Computed values

We ran rVV10 on C6H6BrNO (P21) and found that its lattice constant b is 8.882 Å, its lattice constant c is 9.072 Å, its density is 1.993 g/cm³, its mean distance to the nearest neighbour is 1.190 Å and its β of the conventional cell is 91.17 °.
In the lab, C2H3N (Cmc21) shows a = 6.187, b = 5.282, c = 7.887 Å (206 K, diffraction, on the paper's own axes). When beta-acetonitrile (C<sub>2</sub>H<sub>3</sub>N) (+1.5% uniaxial strain along [010]) is calculated with HSE06+D3, the lattice constant b is 5.277 Å, the lattice constant c is 7.721 Å, the density is 1.120 g/cm³, the mean distance to the nearest neighbour is 1.112 Å, the shortest distance from C to its first shell of neighbours is 1.091 Å and the longest distance from C to its first shell of neighbours is 1.155 Å.
When orthorhombic ZnPdRuBa<sub>2</sub> (Imm2) is calculated with DFT-r2SCAN (remark: doubtful), the lattice constant b is 9.722 Å, the lattice constant c is 5.959 Å and the mean distance from the Ba site to its 15 nearest neighbours is 3.556 Å.
When monoclinic PbTl<sub>2</sub>Br<sub>4</sub> (C2/m) (-3.6% uniaxial strain along [100]) is calculated with DFT-HSE06 (remark: doubtful: the cell may not be fully relaxed), the lattice constant b is 4.430 Å, the lattice constant c is 9.398 Å, the density is 5.925 g/cm³ and the mean transverse strain is 0.853 %.
When AuCl3 (P21/c) is measured, a = 6.57, b = 11.04, c = 6.44 Å (X-ray cell quoted from Acta Cryst. 11, on the paper's own axes). When monoclinic AuCl<sub>3</sub> (P2<sub>1</sub>/c) is calculated with r2SCAN+D3(BJ) (remark: doubtful: two programs disagree under rev-vdW-DF2), the lattice constant b is 10.98 Å.
Experimentally, C6H14N8NiO2 (P21/c) has a = 5.438, b = 6.677, c = 15.437 Å (single crystal, 100 K, single-crystal X-ray diffraction, on the paper's own axes). When monoclinic C<sub>6</sub>H<sub>14</sub>N<sub>8</sub>NiO<sub>2</sub> (P2<sub>1</sub>/c) (at 2 GPa) is calculated with r2SCAN+rVV10 (remark: doubtful), the lattice constant b is 6.501 Å, the lattice constant c is 14.29 Å and the change in volume is -8.444 %.
When triclinic C<sub>4</sub>H<sub>8</sub>N<sub>3</sub>O<sub>4</sub>As (P1) is calculated with r2SCAN+D3(BJ) (remark: doubtful), the lattice constant b is 6.389 Å.
We ran DFT-PBEsol on orthorhombic HgGeS (Pmn2<sub>1</sub>) (remark: doubtful) and found that its lattice constant b is 7.299 Å.
We ran rVV10 on triclinic C<sub>4</sub>H<sub>5</sub>AsO<sub>4</sub>S (P-1) (remark: doubtful) and found that its lattice constant b is 7.424 Å.
When orthorhombic Al<sub>4</sub>N<sub>2</sub>AsSb (Pmm2) (+1% biaxial strain in the (100) plane) is calculated with DFT-r2SCAN, the lattice constant b is 7.389 Å and the lattice constant c is 5.447 Å.
As measured, unstrained Ga2S3 (monoclinic, Cc) has a density of 3.7 g/cm³ (298 K). We ran DFT-r2SCAN on monoclinic Ga<sub>2</sub>S<sub>3</sub> (Cm) (+1.6% uniaxial strain along [001]) and found that its lattice constant b is 3.673 Å, its lattice constant c is 9.119 Å, its density is 3.227 g/cm³, its mean distance to the nearest neighbour is 2.241 Å, its shortest distance from Ga to its first shell of neighbours is 2.186 Å and its longest distance from Ga to its first shell of neighbours is 2.378 Å.
When monoclinic V<sub>2</sub>Sc<sub>2</sub>O<sub>7</sub> (C2/m) (no spin) is calculated with DFT-r2SCAN, the lattice constant b is 8.944 Å, the lattice constant c is 5.103 Å, the density is 3.611 g/cm³ and the mean distance to the nearest neighbour is 1.845 Å.
Measurements on C14H22CuN4 (P-1) find a = 7.916, b = 8.889, c = 10.77 Å (single crystal, 173 K, single-crystal diffraction, on the paper's own axes). When C14H22CuN4 (P-1) (at 0.5 GPa) is calculated with r2SCAN+D3(BJ), the lattice constant b is 8.758 Å, the lattice constant c is 10.51 Å, the density is 1.610 g/cm³, the mean distance to the nearest neighbour is 1.136 Å, the shortest distance from C to its first shell of neighbours is 1.080 Å and the longest distance from C to its first shell of neighbours is 1.508 Å.
We ran r2SCAN+D3(BJ) on monoclinic C<sub>7</sub>H<sub>3</sub>F<sub>2</sub>N (P2<sub>1</sub>/m) and found that its lattice constant b is 7.483 Å, its lattice constant c is 10.67 Å, its density is 1.574 g/cm³, its mean distance to the nearest neighbour is 1.197 Å and its β of the conventional cell is 93.01 °.
We ran r2SCAN+D3(BJ) on monoclinic C<sub>18</sub>H<sub>12</sub>N<sub>2</sub>O<sub>2</sub> (C2) (at 6 GPa) (remark: doubtful: two programs disagree under rVV10) and found that its lattice constant b is 7.831 Å.
When MgRuGa (Cmcm) is calculated with DFT-r2SCAN (remark: doubtful), the lattice constant b is 9.502 Å.